First-principles data

| Compound | Symmetry | System | measured | Method | Remark | Result |
|---|---|---|---|---|---|---|
| Ca4InGa5Si2 | No. 44 | - | - | r2SCAN meta-GGA | - | electronic density of states near the Fermi level (within about 0.4 eV) 0.339 states/eV per atom |
| Cd2HgZn3S6 | No. 156 | - | - | DFT-LDA | doubtful: it includes the strain energy of another functional's geometry | formation enthalpy -0.69 eV per atom |
| K2NaZnF6 | Fm-3m | - | - | r2SCAN meta-GGA | doubtful: the average over energy may be far from the value at the Fermi level itself, and can even change the other way | electronic density of states near the Fermi level (within about 0.2 eV) 0.842 states/eV per atom |
| HfSn2GeO8 | No. 12 | - | - | OFR2 | - | average volume per atom 11.5 Å³ per atom |
| Ti2AlAg | No. 123 | - | - | HSE06 hybrid DFT | - | calculated E_gap 0.00 eV |
| LiAlSe2 | No. 122 | same cell size and shape as LiAlS2 | - | DFT (PBEsol) | - | static dielectric constant 7.2 |
| Co2Si | Fm-3m | - | - | DFT-LDA | - | net magnetic moment μ 0.12 μB/atom |
| TaTiN2 | No. 189 | - | - | PET-OMAD-S (machine-learned potential) | - | C44 159.9 GPa; Voigt-Reuss-Hill Poisson ratio ν_VRH 0.230; longitudinal sound speed in the polycrystalline material 7.060 km s⁻¹; transverse sound velocity v_t of the polycrystalline aggregate 4.183 km s⁻¹; θ_D from elastic constants 639.1 K |
| LuScCu2O2Te2 | No. 99 | - | - | DFT (PBEsol) | doubtful | directionally averaged long-wavelength refractive index 3.415 |
| HfIn3N4 | Pm-3m | -0.8% biaxial strain in the (110) plane | - | GFN1-xTB (tight binding) | - | average volume per atom 14.4 Å³ per atom |
| In3AsS3 | Cm | - | - | r2SCAN meta-GGA | without LO-TO splitting | maximum zone-center phonon frequency (no LO-TO splitting) 344 1/cm |
| Sn2PbSiO8 | No. 65 | - | - | WC | doubtful: the gap is so narrow that the bands may be crossed or inverted | calculated direct band gap 0.052 eV |
| NaTlAg2Te2 | No. 164 | - | - | DFT (PBEsol) | without LO-TO splitting | maximum zone-center phonon frequency (no LO-TO splitting) 149 1/cm |
| AuCu5Sn2 | No. 139 | - | - | MACE-MPA-0 (machine-learned potential) | - | G_VRH 27.95 GPa; E_VRH 77.29 GPa; C11 140.8 GPa; C12 92.98 GPa; C13 95.72 GPa; C33 137.1 GPa |
| Ni2AuAg | No. 225 | same cell size and shape as Ni2AuSn | - | r2SCAN+SOC | - | calculated E_gap 0.00 eV |
| CoCu5 | No. 65 | - | - | PET-OMat-S (machine-learned potential) | - | average volume per atom 11.7 Å³ per atom |
| Ta8Pd | No. 139 | - | - | DFT (PBEsol) | - | electronic density of states near the Fermi level (within about 0.2 eV) 0.749 states/eV per atom; G_VRH 76.57 GPa; E_VRH 205.0 GPa; C11 301.4 GPa; C12 173.8 GPa; C13 167.0 GPa |
| Zn5SSe4 | No. 160 | - | ZnS0.2Se0.8 (P63mc): band gap 2.84 eV (nanostructure, UV-vis absorption edge) | HSE06 hybrid DFT | - | calculated direct band gap 2.390 eV |
| VW2 | No. 139 | - | - | optB88-vdW | - | electronic density of states near the Fermi level (within about 0.2 eV) 0.450 states/eV per atom; mean magnitude of the group velocity on the Fermi surface 6.918 10⁵ m/s |
| RuPd2NiGe2 | No. 115 | +1.5% strain along the [001] axis, no transverse cell relaxation | - | SOGGA | - | calculated E_gap 0.00 eV |
| Cs2KZrOH5 | No. 107 | -0.5% uniaxial strain parallel to [100] | - | r2SCAN meta-GGA | - | static dielectric constant 9.8 |
| TaAlB | No. 63 | - | - | r2SCAN meta-GGA | - | ρ(300 K) 16.4 uOhm cm |
| Al2Se5 | I4/m | -2% uniaxial strain along [100] | - | PET-MAD-S 1.6 (machine-learned potential) | - | average volume per atom 24.8 Å³ per atom |
| Hg6S2TeSe3 | No. 1 | - | - | CAM-B3LYP | doubtful: the cells may be in different spin or electronic states, so their differences needn't come from the stated change | calculated E_gap 2.40 eV |